{"formula": "SnSi6C2Ge5", "sg": "R3m", "xc": "DFT-HSE06", "volume [Å³ per atom]": 18.9}
{"formula": "InTaS2", "sg": "P-6m2", "xc": "DFT-HSE06", "volume [Å³ per atom]": 20.8}
{"formula": "Si2SeS3", "sg": "C2", "xc": "DFT-r2SCAN", "volume [Å³ per atom]": 23.3}
{"formula": "AlLuIn2Se6", "sg": "R3", "xc": "MACE-MPA-0+D3(BJ) (machine-learned potential)", "volume [Å³ per atom]": 24.1}
{"formula": "ZnY2GeN4", "sg": "I-4", "xc": "r²SCAN+D3(BJ)-ATM", "volume [Å³ per atom]": 14.4}
{"formula": "Zn4BeS5", "sg": "I-4m2", "case": "+2.4% biaxial strain in the (001) plane", "xc": "DFT-HSE06", "volume [Å³ per atom]": 19.1}
{"formula": "Na2YBiO4", "sg": "P2/m", "xc": "r²SCANh", "volume [Å³ per atom]": 14.3}
{"formula": "Ga2In", "sg": "C2/m", "xc": "MACE-MPA-0 (machine-learned potential)", "volume [Å³ per atom]": 21.8}
{"formula": "AgInSrSe3", "sg": "Cmcm", "xc": "DFT-PBEsol", "volume [Å³ per atom]": 24.0}
{"formula": "Cu2BaGeSe4", "sg": "I222", "case": "+0.75% biaxial strain in the (001) plane", "xc": "DFT-PBEsol", "volume [Å³ per atom]": 25.0}
{"formula": "Zr3As2O3", "sg": "Cmcm", "xc": "SevenNet-l3i5 (machine-learned potential)", "volume [Å³ per atom]": 18.9}
{"formula": "cassiterite (SnO2)", "xc": "MACE-MPA-0 (machine-learned potential)", "volume [Å³ per atom]": 12.5, "experimental value": "volume 11.91 Å³/atom (diffraction)"}
{"formula": "Ru2WTi", "sg": "Cmcm", "xc": "DFT-HSE06", "volume [Å³ per atom]": 14.4}
{"formula": "MgTl2SiS4", "sg": "I-42m", "xc": "DFT (LDA)", "volume [Å³ per atom]": 22.1}
{"formula": "MgZr2Ga", "sg": "P4/mmm", "xc": "PET-MAD-S 1.6 (machine-learned potential)", "volume [Å³ per atom]": 20.0}
{"formula": "Pd2MgCaO6", "sg": "Amm2", "xc": "SevenNet-l3i5+D3(BJ) (machine-learned potential)", "volume [Å³ per atom]": 10.9}
{"formula": "SrLa2HfO6", "sg": "R3", "xc": "DFT-r2SCAN", "volume [Å³ per atom]": 15.9}
{"formula": "Ba2BiNbO6", "sg": "R-3", "xc": "DFT-r2SCAN", "volume [Å³ per atom]": 15.8}
{"formula": "Ni2Si", "sg": "Fm-3m", "xc": "DFT (LDA)", "volume [Å³ per atom]": 11.7, "experimental value": "Ni2Si (P63/mmc): volume 10.22 Å³/atom (diffraction)"}
{"formula": "AlB3N4", "sg": "P-4m2", "case": "at 12 GPa", "xc": "PET-OMAD-S (machine-learned potential)", "volume [Å³ per atom]": 6.6}
{"formula": "Zn3BeTe4", "sg": "P-4m2", "xc": "MS-B86bl", "volume [Å³ per atom]": 27.1}
{"formula": "HfMoS2Te2", "sg": "P-6m2", "xc": "rVV10", "volume [Å³ per atom]": 24.3}
{"formula": "Rb2O", "sg": "P63/mmc", "xc": "SCAN+rVV10", "remark": "doubtful: it relaxed to a cell whose proportions differ from the given one's by over 8%", "volume [Å³ per atom]": 32.8, "experimental value": "Rb2O (Fm-3m): volume 25.52 Å³/atom (diffraction)"}
{"formula": "HfCaO3", "sg": "C2/m", "xc": "DFT-PBEsol", "volume [Å³ per atom]": 13.9}